Simulation summary

[r2SCAN+rVV10] rhombohedral BaSr2(PO4)2 (space group R-3m, #166): atomic volume = 13.2 Å³/atom
[DFT (r2SCAN)] tetragonal K2CuCl2F2 (space group I4/mmm, #139): atomic volume = 19.4 Å³/atom
[r2SCAN+U] orthorhombic Ca4Mn3O9 (space group Imm2, #44): atomic volume = 11.8 Å³/atom
[r2SCAN+rVV10] orthorhombic K2Na(OH)3·6H2O (space group Cmm2, #35): atomic volume = 8.5 Å³/atom
[DFT (r2SCAN)] CrSe2 (space group Pnnm): atomic volume = 19.6 Å³/atom
[DFT (r2SCAN)] tetragonal Cr2ReO6 (space group P4_2/mnm, #136): atomic volume = 10.2 Å³/atom; vs measured: volume 10.22 Å³/atom (diffraction)
[r2SCANh] monoclinic KAgC2O5 (space group P2_1, #4): atomic volume = 13.1 Å³/atom
[r2SCAN+U+rVV10] Mn4AsCl5 (space group C2/m): atomic volume = 21.7 Å³/atom
[r2SCAN+rVV10] orthorhombic Sr4C2Cl5 (space group Immm, #71): atomic volume = 25.8 Å³/atom
[r2SCAN+rVV10] hexagonal CaPd3As2 (space group P6/mmm, #191): atomic volume = 18.4 Å³/atom
[r2SCAN+U] orthorhombic LiFe2WO6 (space group Fdd2, #43): atomic volume = 10.8 Å³/atom
[r2SCAN+U] monoclinic Cs4NiO2Cl3 (space group P2_1/m, #11): atomic volume = 33.6 Å³/atom